First-principles data

Cs2KPuO5 (Immm, no. 71)
functional: r2SCAN meta-GGA
formation energy: -2.23 eV per atom

MgAg3Zn2 (Cmmm)
functional: r2SCAN meta-GGA
formation energy: -0.09 eV per atom

Sc2MgZn8 (Immm, no. 71)
functional: r2SCAN meta-GGA
formation energy: -0.20 eV per atom

vanadium(III) fluoride (VF3) (P2_1/c, no. 14)
functional: r²SCAN+U
formation energy: -3.15 eV per atom
experiment: VF3 (R-3c): formation enthalpy -1263 kJ/mol (quoted experimental enthalpy)